DFT results

compound  space group  method  average volume per atom [Å³ per atom]  lab value
Ba2NiIrIn4  Amm2  r²SCAN  26.1  -
Co12 Pt17  No. 217  r²SCAN  13.7  -
Ca2 Cl1 Cu1 O2  No. 166  r²SCAN  18.0  -
TaIrAl  P-62m  r²SCAN  15.5  -
Br6 Cd1 Cs1 U1  No. 149  r2SCAN+U  42.8  -
La2 P4 Rh3 Ru1  No. 115  r²SCAN  16.9  -
C30H26F8S2  P-1  r2SCAN+rVV10  9.2  -
Au4 Ba5 Pd1  No. 123  r²SCAN  31.1  -
C8H6N2S6  P21/c  r2SCAN+rVV10  13.2  volume 13.60 Å³/atom (150 K, diffraction)
Br8 K1 V2  No. 12  r2SCAN+U+rVV10  35.1  -
Ge2 Si1 Sr2  No. 12  r²SCAN  26.1  -
Br4 In1 Pu1  No. 15  r2SCAN+rVV10  35.5  -